{"formula": "Ca3Mg2Sb2Te2", "sg": "R-3m", "xc": "r²SCAN", "net magnetic moment [μB/atom]": 0.0}
{"formula": "TbPtP", "sg": "P-6m2", "xc": "GGA-PBEsol", "remark": "4f moments left out", "net magnetic moment [μB/atom]": 0.0}
{"formula": "CaC6", "sg": "R-3m", "xc": "r²SCAN+rVV10", "net magnetic moment [μB/atom]": 0.0}
{"formula": "MgInRhO4", "sg": "Imma", "xc": "r²SCAN", "net magnetic moment [μB/atom]": 0.0}
{"formula": "KCo2P2", "sg": "I4/mmm", "xc": "r²SCAN", "net magnetic moment [μB/atom]": 0.0}
{"formula": "Li3LaBi2", "sg": "P-3m1", "xc": "r²SCAN+rVV10", "net magnetic moment [μB/atom]": 0.0}
{"formula": "LaUSe2", "sg": "R-3m", "xc": "r²SCAN", "remark": "the magnetic order is undecided", "net magnetic moment [μB/atom]": 0.8}
{"formula": "Nb2CSe2", "sg": "P-3m1", "xc": "r²SCAN+rVV10", "net magnetic moment [μB/atom]": 0.0}
{"formula": "HfZrGe2", "sg": "Pmn21", "xc": "r²SCAN", "net magnetic moment [μB/atom]": 0.0}
{"formula": "full-Heusler Rh2MnPb", "measured": "net moment = 1.03 μB/atom", "xc": "r²SCAN", "net magnetic moment [μB/atom]": 1.3}
{"formula": "hexagonal SrCoO3", "measured": "SrCoO3 (Pm-3m): net moment = 0.5 μB/atom (on a bulk sample)", "xc": "r²SCAN+U", "remark": "the magnetic order is undecided", "net magnetic moment [μB/atom]": 0.2}
{"formula": "RbNdTe4", "sg": "P4/nbm", "xc": "r²SCAN+rVV10", "remark": "4f moments left out", "net magnetic moment [μB/atom]": 0.0}
{"formula": "ZnGeO3", "sg": "C2/m", "xc": "HSE06", "net magnetic moment [μB/atom]": 0.0}
{"formula": "BaLa2Au3Ge3", "sg": "P3m1", "xc": "GGA-PBE", "net magnetic moment [μB/atom]": 0.0}
{"formula": "Ba2IrGa", "sg": "Pmmn", "xc": "r²SCAN", "net magnetic moment [μB/atom]": 0.0}
{"formula": "TlBiCl6", "sg": "C2/m", "xc": "optB88-vdW", "net magnetic moment [μB/atom]": 0.0}